HSE06 (on a learned potential's structures, which DFT didn't relax again where its forces were small, with any size correction from that potential's own relaxations, and in HSE06's lattice) gives Ruddlesden-Popper Ba2SnO4 in I4/mmm (remark: here with no correction for the supercell's size) a HSE06-calculated migration energy Em of Cu_i along the easiest route of 0.594 eV.
r²SCAN+rVV10 predicts that InAsTe2 in R3m has a D_calc of 6.38 g/cc, a decomposition energy ΔEd (compound minus competing phases) of 210 meV per atom, a cohesion energy of 2.73 eV/atom and an electronic density of states at the Fermi level N(EF) of 0.16 per eV per atom.
r²SCAN gives CaThMn4Ge4 in Cmmm (elements: Ge and Mn) an energy cost of the most favourable interchange of one germanium atom and one manganese atom of 2.49 eV.
rev-vdW-DF2 predicts that ZrMo2O8 in P-3m1 has a volume of 16.5 Å³/atom. In the lab, ZrMo2O8 (C2/c) shows a volume of 13.00 Å³/atom (diffraction).
r²SCAN+rVV10 predicts that Cu7Si in Fm-3m has an incompressibility of 174 GPa.
r²SCAN predicts that Sr2CuO3 in Immm has a magnetization M of 0.00 μ_B/atom.
HSE06+D3 gives MnW17Se36 in Amm2 (remark: the magnetic order is undecided) a magnetization M of 0.02 μ_B/atom.
r²SCAN gives Ti4Cr2Ge5 in Ibam a volume of 15.1 Å³/atom.
PET-MAD gives the Ti2InN MAX phase (0001) surface a non-dissociative CO adsorption energy for structures optimised and evaluated with a machine-learning interatomic potential of -3.10 eV.
r²SCAN predicts that PtZr8Ge7O32 in C2 has a magnetization M of 0.00 μ_B/atom.
r²SCAN predicts that K3Nd(PO4)2 in P21/m has a volume of 14.3 Å³/atom.
r²SCAN+rVV10 predicts that SrSb2 in P21/m has a minimum swap energy ΔE_swap over pairs of unlike atoms of 2.37 eV.
r²SCAN gives MgPdGa in Pnma an enthalpy of formation of -0.59 eV/atom.
the study of a defect (r²SCAN, against HSE06's band edges) gives the point defect Au_i in rock-salt ZnO in Fm-3m a defect formation energy for a midgap Fermi level, minimized over the allowed atomic chemical potentials of 5.65 eV and a ΔEf of the interstitial (EF at mid-gap, μ of the pure element) of 5.65 eV.
r²SCAN+rVV10 gives the NaCuIn2Te4 (1 0 2) surface in I-4 an E_surf of 0.40 J/m^2.
r²SCAN predicts that the (0001) surface of Lu2Fe3Al in R-3m has an E_surf of 1.79 J/m^2.